compound & symmetry & system & theory & volume [Å³ per atom] & expt. \\
\hline
wurtzite boron monophosphide & No. 186 & at 2 gigapascals & CHGNet 0.3.0 (machine-learned potential) & 11.6 & BP (F-43m) at ambient pressure: volume = 11.77 Å³/atom (diffraction) \\